Calculated properties

Hg8Se5Te3 (P3m1) by DFT-PBEsol -> heat of formation -0.17 eV atom⁻¹
D022 TaPt3 (I4/mmm) by DFT-HSE06 (remark: doubtful: it includes the strain energy of another functional's geometry) -> heat of formation -0.88 eV atom⁻¹
Pb2Nb2O7 (C2/m) by LAK -> directional harmonic mean hole mass ⟨1/mh*⟩⁻¹ 0.996 m0
H2AlBr5 (P1) by PET-OMat-S+D3(BJ) (machine-learned potential) -> cell volume per atom 27.4 Å3/atom
Al2B3P4N (R3m) by DFT-PBEsol -> cell volume per atom 13.5 Å3/atom
Y2PtAu (Fm-3m) by PET-OMAD-S (machine-learned potential) -> heat of formation -1.02 eV atom⁻¹
La6AsP2Sb3 (C2/m) by HISS -> D(E) averaged from about 0.4 eV below to about 0.4 eV above EF 0.075 states/eV per atom, mixing enthalpy with respect to R-3m La2AsSb and R-3m La2PSb 1.090 meV/atom
K3RbAg2Bi2 (Pm) by LC-ωPBE -> computed minimum vertical band gap 5.528 eV, arithmetic mean of the Voigt and Reuss shear moduli 9.32 GPa, Young's modulus (Voigt–Reuss–Hill average) 23.91 GPa, Poisson's ratio (Voigt–Reuss–Hill average) 0.283, longitudinal sound velocity vl (polycrystalline) 2.537 km s⁻¹, isotropic aggregate VS 1.396 km s⁻¹
InTaO4 (indium tantalate) (I41/a) by GW (G₀W₀@HSE06) -> computed Eg 4.41 eV
NbPtS3Se (P3m1) by HSE06+D3(BJ) -> cell volume per atom 18.2 Å3/atom
TiIrRhCu (Pmmm) by DFT-r2SCAN -> λep 0.450, electron mean free path λ (300 K) 3.738 nm
Cu2CdSnS2Se2 (Fmm2) by DFT-r2SCAN (remark: without LO-TO splitting) -> top zone-centre optical mode 315 cm⁻¹
RbKO2 (C2/c), +2.25% strain along [001], no Poisson relaxation by PET-MAD-S 1.6+D3(BJ) (machine-learned potential) -> total energy per atom referenced to zero strain 1.442 meV/atom, σ (uniaxial, tension positive) 0.971 GPa
TiVMoCu (F-43m) by DFT-PBEsol -> θD from elastic constants 376.9 K
InAlTe2 (Pnma) by DFT-PBEsol -> wavenumber of the lowest-lying optical phonon at the Brillouin zone centre (negative if imaginary) 20.09 cm⁻¹
YNi3ZnAl (P2/m) by DFT-HSE06 -> heat of formation -0.49 eV atom⁻¹
Rb2PdAsP (P21/m), biaxially strained by -1.2% in the (001) plane by DFT-r2SCAN (remark: doubtful) -> static dielectric constant κ 10.8
NaAgTe (Cmme) by DFT-r2SCAN (remark: doubtful: it relaxed to a cell whose proportions differ from the given one's by over 8%) -> isotropic aggregate VS 1.003 km s⁻¹, θD from elastic constants 105.5 K
scheelite-type YAsO4 (I41/a) by DFT (LDA) -> electron effective mass m* 0.50 m0
γ-indium monoselenide (R3m), biaxially strained by -2% in the (0001) plane by rev-vdW-DF2 (remark: without LO-TO splitting) -> top zone-centre optical mode 226 cm⁻¹; vs observed: unstrained InSe (gamma (layered), R3m): highest zone-centre phonon 227 cm⁻¹ (Raman)
ZnO (zinc oxide), biaxially strained by -3% in the (10-10) plane by DFT (LDA) -> wavenumber of the lowest-lying optical phonon at the Brillouin zone centre (negative if imaginary) 77.42 cm⁻¹
Al4Se3S3 (P1) by DFT-HSE06 -> cell volume per atom 23.8 Å3/atom
MoSi2 (molybdenum disilicide) (P4/mmm) by DFT-PBEsol (remark: doubtful) -> mean magnitude of the group velocity on the Fermi surface 6.135 10⁵ m/s
CsPb2F5 (I4/mmm), +1.6% strain along [100], no Poisson relaxation by DFT-PBEsol -> wavenumber of the lowest-lying optical phonon at the Brillouin zone centre (negative if imaginary) 43.39 cm⁻¹, mean electronic dielectric constant ε∞ 3.309, long-wavelength refractive index n∞ averaged over polarisation directions 1.819
Ba2MnZn2As2O2 (I4/mmm), biaxially strained by -0.5% in the (001) plane by r2SCAN+rVV10 -> D(E) averaged from about 0.2 eV below to about 0.2 eV above EF 0.055 states/eV per atom, spin polarisation of the electronic states near the Fermi level 40.03 %, maximum site-projected spin moment 4.149 μ_B, total energy per atom referenced to zero strain 0.515 meV/atom, average in-plane stress (σxx + σyy)/2 (tensile > 0) -0.874 GPa
SrRu2O6 (P-31m), +1.6% biaxial strain parallel to (10-10), zero out-of-plane strain by DFT-PBEsol -> total energy per atom referenced to zero strain 4.446 meV/atom, average in-plane stress (σxx + σyy)/2 (tensile > 0) 3.189 GPa
Li3AgCl4 (I-42m) by SevenNet-0 (machine-learned potential) (remark: without LO-TO splitting) -> top zone-centre optical mode 345 cm⁻¹
TiCd2 (P6/mmm) by rMS-RPBEl -> net spin moment 0.46 μ_B/atom
Al2AsSb (R3m), -1% uniaxial deformation along [11-20] by CAM-B3LYP -> computed minimum vertical band gap 3.778 eV
BaPdCuGa (R3m), -1.5% biaxial strain in the (0001) plane by DFT-PBEsol -> cell volume per atom 22.1 Å3/atom
Ca2ZnNi2 (Immm) by DFT-PBEsol -> cell volume per atom 18.4 Å3/atom
Ra3Sr3SO5 (Cm) by DFT-PBEsol (remark: doubtful) -> directional harmonic mean hole mass ⟨1/mh*⟩⁻¹ 1.471 m0